Pt<sub>7</sub>Ni<sub>5</sub> in Pmm2, no. 25 was studied in DFT-PBEsol, where its enthalpy of formation equals -0.04 eV/atom.
Rh<sub>2</sub>NiCuAl<sub>4</sub> in Amm2, no. 38 was studied in DFT (LDA) (remark: doubtful: it includes the strain energy of another functional's geometry), where its enthalpy of formation equals -0.79 eV/atom.
Mn<sub>2</sub>N in Pbcn, no. 60 (ferromagnetic) was studied in DFT (LDA) (remark: doubtful: it includes the strain energy of another functional's geometry), where its enthalpy of formation equals -0.64 eV/atom.
Within hybrid DFT (HSE06), RuWO<sub>5</sub> in C2/c, no. 15 (remark: doubtful: it includes the strain energy of another functional's geometry) is found to have an enthalpy of formation of -1.31 eV/atom.
Within r²SCAN+rVV10, Ni<sub>5</sub>In<sub>2</sub> in Cccm, no. 66 is found to have an enthalpy of formation of -0.08 eV/atom.
ScIn2Ga2N5 in R3m was studied in DFT (LDA) (remark: doubtful: it includes the strain energy of another functional's geometry), where its enthalpy of formation equals -0.89 eV/atom.
Within DFT (r2SCAN), CaFe2B2 in I4/mmm is found to have an enthalpy of formation of -0.16 eV/atom.
As measured, AuSn4 (Aea2) has a formation enthalpy of -39.5 kJ/mol (by solution calorimetry). η-AuSn<sub>4</sub> in Ccce, no. 68 was studied in hybrid DFT (HSE06), where its enthalpy of formation equals 0.00 eV/atom.
Within r²SCAN-L, PtHg4Cu3 in Pmmm (remark: doubtful: it includes the strain energy of another functional's geometry) is found to have an enthalpy of formation of 0.22 eV/atom.
FePtO<sub>3</sub> in Cmmm, no. 65 was studied in DFT-PBEsol, where its enthalpy of formation equals -0.80 eV/atom.
HgZn<sub>4</sub>S<sub>4</sub>Te in Imm2, no. 44 was studied in PET-OMat-S (machine-learned potential), where its enthalpy of formation equals -0.60 eV/atom.
MgZrCu4 in F-43m was studied in revTPSS, where its enthalpy of formation equals -0.14 eV/atom.
Within MACE-MPA-0 (machine-learned potential), WCu<sub>3</sub>Ni<sub>4</sub> in I4/mmm, no. 139 is found to have an enthalpy of formation of 0.03 eV/atom.
Within MACE-MPA-0 (machine-learned potential), Ru<sub>2</sub>CoAl<sub>3</sub> in P4/mmm, no. 123 is found to have an enthalpy of formation of -0.64 eV/atom.
Within DFT (r2SCAN), Au<sub>2</sub>ZnSiS<sub>3</sub>Se in Cm, no. 8 is found to have an enthalpy of formation of -0.38 eV/atom.
Within PET-MAD-S 1.6+D3(BJ) (machine-learned potential), C6H4F4Br2As2 in P-1 is found to have an enthalpy of formation of -0.39 eV/atom.
Within r²SCAN+D3(BJ)-ATM, C<sub>9</sub>H<sub>6</sub>FNO<sub>3</sub>Te in P-1, no. 2 is found to have an enthalpy of formation of -0.18 eV/atom.
Sr2NiSi3 in P-62m was studied in DFT-PBEsol, where its enthalpy of formation equals -0.53 eV/atom.
Within DFT (LDA), BaVF6 in R-3 (remark: doubtful: it includes the strain energy of another functional's geometry) is found to have an enthalpy of formation of -3.69 eV/atom.
Within SevenNet-0 (machine-learned potential), CaSbAsO<sub>6</sub> in P312, no. 149 is found to have an enthalpy of formation of -1.85 eV/atom.
TiNiPtAl in F-43m, no. 216 was studied in DFT (r2SCAN), where its enthalpy of formation equals -0.85 eV/atom.
SrCaSi<sub>4</sub>O<sub>10</sub> in P1, no. 1 was studied in hybrid DFT (HSE06), where its enthalpy of formation equals -2.98 eV/atom.
Within rVV10, PuOI in P4/nmm, no. 129 is found to have an enthalpy of formation of -2.69 eV/atom.
Hf3Zr3PtSb2 in P-62m was studied in mBEEF (remark: doubtful: it includes the strain energy of another functional's geometry), where its enthalpy of formation equals -0.83 eV/atom.
Sc<sub>4</sub>Ag<sub>2</sub>InAl in R-3m, no. 166 was studied in PET-OMat-S (machine-learned potential), where its enthalpy of formation equals -0.37 eV/atom.
Within DFT-PBEsol, RhNi<sub>6</sub>Au in P4/mmm, no. 123 is found to have an enthalpy of formation of 0.05 eV/atom.
Within DFT-PBEsol, Mg<sub>4</sub>PtPd<sub>2</sub>Ag in R-3m, no. 166 is found to have an enthalpy of formation of -0.61 eV/atom.
Within OFR2, ZrPd<sub>8</sub> in I4/mmm, no. 139 (remark: doubtful: it includes the strain energy of another functional's geometry) is found to have an enthalpy of formation of -0.42 eV/atom.
Ta2AlSe2 in R-3m was studied in r²SCAN+D3(BJ), where its enthalpy of formation equals -0.44 eV/atom.
LiBGeS<sub>4</sub> in I-4, no. 82 (I-4-ordered, unlike-pair fraction 78%) was studied in DFT-PBEsol, where its enthalpy of formation equals -0.61 eV/atom.
TlSbSe2 in R-3m was studied in hybrid DFT (HSE06) (remark: doubtful: it includes the strain energy of another functional's geometry), where its enthalpy of formation equals -0.34 eV/atom.
Sr<sub>2</sub>Mg<sub>2</sub>SiGe in Ima2, no. 46 was studied in DFT-PBEsol, where its enthalpy of formation equals -0.50 eV/atom.